Formula & Symmetry & lab value & Functional & Remark & ΔHf [eV/atom] \\
\hline
In2 S3 Si2 Te3 & #8 & - & r2SCAN+D3(BJ) & - & -0.53 \\
SnS₂ (tin disulfide) & #122 & SnS2 (P-3m1): formation enthalpy -154 kJ/mol (298 K) & r2SCAN+rVV10 & doubtful: it relaxed to a cell whose proportions differ from the given one's by over 8% & -0.49 \\
As1 Ba1 Bi1 O1 Sr3 & #107 & - & HSE & - & -1.67 \\
CrB-type HfAl & - & formation enthalpy -79.79 kJ/mol (direct synthesis calorimetry) & WC & doubtful: it includes the strain energy of another functional's geometry & -0.40 \\
Co4 Fe3 Ge2 & #164 & - & GGA-PBEsol & - & -0.17 \\
Na2AcLuSe4 & P2/m & - & rMS-RPBEl & - & -1.67 \\
Br1 Cl3 Cs1 Rb1 Tl2 & #6 & - & LDA & doubtful: it includes the strain energy of another functional's geometry & -1.52 \\
Cu1 Hf1 Pd1 Sn2 & #119 & - & vdW-DF-cx & - & -0.08 \\
HfZrO₄ (HZO) & #31 & - & MACE-MPA-0 (machine-learned potential) & - & -3.52 \\
Al1 In1 K2 O4 & #10 & - & SevenNet-0 (machine-learned potential) & - & -1.94 \\
Mo3 Sb1 & #223 & - & GGA-PBEsol & - & 0.07 \\
O5 Pb1 Ti2 & #5 & - & LDA & doubtful: it includes the strain energy of another functional's geometry & -2.95 \\
Ag2 Mn1 S4 Sn1 & #121 & - & r2SCAN+rVV10 & - & -0.43 \\
Nb3 W5 & #65 & - & HSE & - & -0.05 \\
Nb2 Pd3 Ta1 & #123 & - & r²SCAN & - & -0.30 \\
MnRu2Sn & Fm-3m & - & HSE & not the ground state & -0.25 \\